compound; symmetry; system; method; remark; theoretical bandgap energy [eV]; measured
cubic RuSe2; -; on the r2SCAN structure; DFT-HSE06; -; 1.3; optical gap 1.0 eV (pyrite, polycrystal)
Ba4Ga4SnSe12; P-421c; -; r2SCAN+rVV10; -; 1.9; band gap 2.16 eV (tetragonal)
skutterudite RhSb3; -; -; PBE+D3; -; 0.0; -
Cs2HgSe2; Pbam; -; DFT (LDA); -; 1.9; optical gap 3.0 eV (at an unstated temperature, by diffuse reflectance, on a powder)
rock-salt BaS; -; on the r2SCAN+rVV10 structure; DFT-HSE06; -; 3.1; band gap 3.81 eV (an indirect gap, at an unstated temperature)
claudetite (As2O3); P21/c; on the r2SCAN+rVV10 structure; DD-RSH-CAM with spin-orbit coupling; -; 6.2; band gap 4.0 eV (monoclinic)
K3Cr2P3S12; P21/c; -; B3LYP; it relaxed far from the starting structure; 3.3; -
antifluorite K2Se; Fm-3m; on the r2SCAN+rVV10 structure; B3LYP; -; 3.4; -
monoclinic GeP; -; -; r2SCAN0; -; 2.4; band gap 0.9 eV
KF; Fm-3m; on the r2SCAN structure; G0W0@r2SCAN; -; 10.7; band gap 10.8 eV
monoclinic Sr2CaWO6; -; -; AM05; -; 3.2; band gap 3.51 eV (double perovskite, powder, optical gap quoted from earlier work)
rhombohedral CsGeBr3; R3m; on the r2SCAN+rVV10 structure; G0W0@r2SCAN, plus r2SCAN's shift by spin-orbit coupling; -; 2.1; -